DFT results

Task: estimate the HSE06 result for triclinic Ge1 Mg4 Sb8 Sn3 [P1].
Answer: cell volume per atom 33.8 Å³/atom

Q: What does PBEsol+D3(BJ) give for NiAs-type MgTe [P63/mmc]?
A: The cell volume per atom is 25.1 Å³/atom.
As measured, MgTe (P63mc) has a volume of 32.42 Å³/atom (diffraction).

Q: What does rVV10 give for V2MoTe6 [C2/m] (-2.25% uniaxial strain along [010]) (remark: without LO-TO splitting)?
A: The maximum zone-center phonon frequency (no LO-TO splitting) is 302 1/cm.

Q: What does TASK give for Cs3Ag2Br [P4/mmm]?
A: The directionally averaged hole effective mass (harmonic mean) is 0.387 m₀.

Q: What does optB86b-vdW give for trigonal In3 Pd2 [P-3m1] (-1.6% biaxial strain parallel to (0001))?
A: The theoretical bandgap energy is 0.00 eV.

Q: What does PBEsol give for tetragonal Br4 Cs2 I2 Ti1 [I4/mmm] (remark: doubtful)?
A: The static dielectric constant ε_0 is 9.6.

Q: What does LDA give for tetragonal Ni1 Rh2 Ta1 [P4/mmm]?
A: The lowest zone-center optical phonon frequency (negative if imaginary) is 129.9 1/cm.

Q: What does PBEsol give for orthorhombic C3 Hf1 Ta1 V1 [Imm2]?
A: The formation energy per atom is -0.68 eV/atom.

Task: estimate the LDA result for rhombohedral C1 In1 Sc2 [R-3m].
Answer: near-Fermi-level density of states (DOS, window half-width ≈ 0.2 eV) 0.573 states/eV per atom and Fermi-surface average of v_F 3.181 10⁵ m/s

Task: estimate the HISS result for ScGe [Cmcm].
Answer: cell volume per atom 18.8 Å³/atom

Task: estimate the PET-OMAD-S (machine-learned potential) result for monoclinic As1 Cs3 Cu2 P1 Rb1 [Pm].
Answer: Hill shear modulus 7.10 GPa, polycrystalline Young's modulus (Hill) 18.88 GPa, highest zone-center phonon frequency of the computed cell 353.6 1/cm, VRH Poisson's ratio 0.330, polycrystalline P-wave velocity 2.434 km s⁻¹ and isotropic aggregate V_S 1.227 km s⁻¹

Q: What does HSE06 give for tetragonal ordered Ba0.5Ca0.5F2 [I41/amd]?
A: The cell volume per atom is 16.7 Å³/atom.

Q: What does HSE06 give for tetragonal Fe1 W5 [P4/mmm]?
A: The bulk modulus B_0 is 286 GPa.

Q: What does r²SCAN give for alpha′-Ag3In?
A: The a-axis length is 4.188 Å, the density ρ is 9.908 g/cm3 and the mean nearest-neighbour distance is 2.962 Å.
As measured, it has a = 4.144 Å (diffraction).

Task: estimate the HSE06 result for hexagonal F6 In1 Th1 Tl1 [P-6] (+1.5% biaxial strain parallel to (0001)) (remark: without LO-TO splitting).
Answer: maximum zone-center phonon frequency (no LO-TO splitting) 437 1/cm

Task: estimate the r²SCAN result for hexagonal C3 Si2 Ti1 [P63mc] ([0001] axis strained uniaxially by +2%).
Answer: cell volume per atom 11.4 Å³/atom

Task: estimate the r²SCAN result for orthorhombic Cu3 Se2 Ta1 Te2 [Cmm2].
Answer: θ_D from elastic constants 212.0 K

Q: What does PBEsol give for trigonal Ga1 In2 N3 [P-3m1] (P = 10 GPa)?
A: The lowest zone-center optical phonon frequency (negative if imaginary) is 118.8 1/cm, the mean κ_lat (T = 300 K) is 8.707 W/mK, the κ_L (⊥ c, 300 K) is 8.168 W/mK, the phonon thermal conductivity along the c-axis at 300 K is 9.784 W/mK and the average lattice thermal conductivity of the isotopically pure crystal at 300 K is 8.728 W/mK.

Q: What does PBEsol give for trigonal Cd2 Mg1 O3 [P-3m1] (-1.5% biaxial strain parallel to (0001))?
A: The theoretical bandgap energy is 0.62 eV.

Q: What does r2SCAN+D3(BJ)-ATM give for rhombohedral Hf3 N3 Ti1 [R3m]?
A: The cell volume per atom is 12.5 Å³/atom.

Q: What does r2SCAN+D3(BJ) give for InAl2Sb3 [Pmn21] (remark: doubtful: it includes the strain energy of another functional's geometry)?
A: The formation energy per atom is -0.21 eV/atom.

Q: What does LDA give for tetragonal F4 Rb2 V1 [I4/mmm] (-0.5% biaxial strain parallel to (001))?
A: The max. atomic spin moment m_s is 2.578 Bohr magnetons.

Task: estimate the LDA result for tetragonal Ge1 Rb2 Te4 Zn1 [I-42m] (remark: doubtful: the gap is so narrow that the bands may be inverted).
Answer: electron effective mass m* 0.28 m₀

Q: What does r2SCAN+SOC give for tetragonal Ba1 Ca2 Zn1 [P4/mmm]?
A: The formation energy per atom is -0.08 eV/atom.

Q: What does HSE06 give for cubic Rh1 Sb1 V1 [F-43m] (P = 7.5 GPa)?
A: The theoretical bandgap energy is 0.00 eV.

Q: What does WC give for rhombohedral Au1 H2 Li1 [R-3m] ([0001] axis strained uniaxially by -1.5%) (remark: doubtful: the gap is so narrow that the bands may be crossed or inverted)?
A: The theoretical bandgap energy is 0.13 eV.

Q: What does PBEsol give for hexagonal Al1 C1 Nb1 Zr1 [P63mc]?
A: The lowest zone-center optical phonon frequency (negative if imaginary) is 76.48 1/cm, the phonon-limited in-plane resistivity ρ_ab at 300 K is 19.30 μΩ cm, the c-axis ρ_e-ph at 300 K is 20.26 μΩ cm, the electron-phonon coupling constant λ is 0.205 and the mean free path l_e of conduction electrons at 300 K is 11.56 nm.

Task: estimate the WC result for tetragonal Pt1 Sr1 Ti1 [P4/nmm] (in the SrHfPt lattice).
Answer: near-Fermi-level density of states (DOS, window half-width ≈ 0.2 eV) 1.074 states/eV per atom

Q: What does PBEsol give for trigonal Ba1 Ge1 In1 [P3m1]?
A: The phonon-limited in-plane resistivity ρ_ab at 300 K is 80.07 μΩ cm, the c-axis ρ_e-ph at 300 K is 111.9 μΩ cm, the electron-phonon coupling constant λ is 0.841 and the mean free path l_e of conduction electrons at 300 K is 2.927 nm.

Q: What does PET-MAD-S 1.6 (machine-learned potential) give for rhombohedral Cd1 Pb3 S3 Se1 [R3m]?
A: The cell volume per atom is 25.6 Å³/atom.

Task: estimate the r2SCAN+rVV10+SOC result for monoclinic Ba3 Ca2 S6 Sn1 [C2].
Answer: theoretical E_g (direct) 2.239 eV

Task: estimate the HSE06 result for orthorhombic Zn1 Zr3 [Pmmm].
Answer: lowest zone-center optical phonon frequency (negative if imaginary) 107.4 1/cm